First-principles data

compound; space group; system; theory; remark; result; expt.
tetragonal ordered Hf0.5Ti1.5Cu; P4mm; neutral titanium vacancy (V(Ti)) (12-fold site), 24-atom simulation cell, with respect to the elemental phases; DFT-PBEsol; -; formation enthalpy 2.77 eV; -
Hf2TiSSe5; P3m1; Br substituting for S, 1 in 4; PET-OMat-S+D3(BJ) (machine-learned potential); -; substitution energy E_sub 0.24 eV; -
monoclinic C4Ta3Zr5; Cm; -; DFT-PBEsol; -; heat of formation -0.62 eV per atom; -
triclinic HfSSe; P1; antimony substitutional on selenium (Sb(Se)) (site 1 of 5), substitution level 1/10; HSE06+D3(BJ); doubtful; "total spin magnetic moment of the cell 0.000 μ_B; maximum site-projected spin moment 0.001 μ_B"; -
monoclinic AlGaMgO4; Cm; zinc substitutional on aluminum (Zn(Al)) (6-fold site), substitution level 1/8; DFT-HSE06; -; "a 10.07 Å; unit-cell edge length b 5.806 Å; lattice constant c 5.797 Å; average distance from the impurity site to the 6 nearest atoms 2.057 Å; change in average atomic volume 0.873 %"; -
tetragonal Ba2F2O2Pd; I4/mmm; potassium substitutional on barium (K(Ba)), substitution level 1/10; PBEsol+DMFT; -; "max. long-lived d moment (PM state) 0.163 μ_B; largest instantaneous d-shell moment m_inst 0.914 μ_B"; -
rhombohedral KO3Ta; R-3; -; DFT-HSE06; -; average volume per atom 15.3 Å³/atom; KO3Ta (Pm-3m): volume 12.69 Å³/atom (298 K, diffraction)
tetragonal BMg3N3; P4/mmm; calcium substitutional on magnesium (Ca(Mg)) (5-fold site), substitution level 1/24; evGW0@r2SCAN; -; "calculated largest Eg near the Fermi energy 1.161 eV; calculated energy separation between the highest filled and lowest empty states 1.161 eV"; -
trigonal Ba2Ir2O9Sr2; P-3m1; -; DFT (LDA); doubtful: it includes the strain energy of another functional's geometry; heat of formation -2.27 eV per atom; -
orthorhombic CuSSc2; Cmcm; (001) slab, 11.2 Å thick layer; PET-OMAD-S (machine-learned potential); -; specific surface energy 1.37 J m-2; -
trigonal Cu2P2Th; P-3m1; -; r2SCAN+SOC; doubtful: it includes the strain energy of another functional's geometry; heat of formation -0.87 eV per atom; -
chalcopyrite CuS2Tl; -; neutral antisite thallium on the sulfur sublattice (Tl(S)), 32-atom host supercell; DFT-HSE06; -; calculated energy separation between the highest filled and lowest empty states 0.000 eV; -
tetragonal Au2GaLa2; P4/mbm; yttrium substitutional on lanthanum (Y(La)), substitution level 1/12; DFT-HSE06; -; density of states within about 0.4 eV of the Fermi energy 0.575 states/eV per atom; -
rhombohedral C3Hf4S; R-3m; neutral hydrogen interstitial defect (H(i)), 32-atom host supercell; DFT-HSE06; -; density of states within about 0.4 eV of the Fermi energy 0.204 states/eV per atom; -
monoclinic ordered Ag4Al0.5Ga2.5; Pm; -; PET-MAD-S 1.6 (machine-learned potential); -; bulk modulus B0 77 GPa; -
trigonal NTiV; P3m1; (11-20) slab, 5.8 Å thick layer; PBEsol+SOC; -; work function Φ 3.39 eV; -
rhombohedral CMo2; R-3m; -; DFT-PBEsol; -; "density of states within about 0.2 eV of the Fermi energy 0.542 states/eV per atom; mean Fermi speed 5.485 10⁵ m/s"; -
cubic CIn2Y6; Fm-3m; nitrogen substitutional on carbon (N(C)), substitution level 1/4; DFT (LDA); doubtful: it includes the strain energy of another functional's geometry; substitution energy E_sub -2.97 eV; -
monoclinic Lu2O5Si; P21/c; tungsten substitutional on lutetium (W(Lu)) (site 2 of 2), substitution level 1/8; DFT-HSE06; doubtful: two programs disagree under PBEsol; maximum site-projected spin moment 1.715 μ_B; -
GeAs2Te4; R-3m; -; DFT-HSE06; -; "calculated minimum direct band gap 0.513 eV; hole effective mass (harmonic mean over directions) 0.172 m₀"; -
tetragonal NbZn5Zr4; P4/mmm; (110) slab, 4.8 Å thick layer; HSEsol; -; calculated VBM–CBM gap 0.00 eV; -
monoclinic Al8W3; C2/m; -; DFT (LDA); -; heat of formation -0.18 eV per atom; -
tetragonal PtTa4; I4/m; (100) slab, 10.6 Å thick layer; TM; -; calculated VBM–CBM gap 0.00 eV; -
Ir2Al8Ge; C2/m; (010) surface, 21.4 Å film; rev-vdW-DF2; -; work function Φ 4.44 eV; -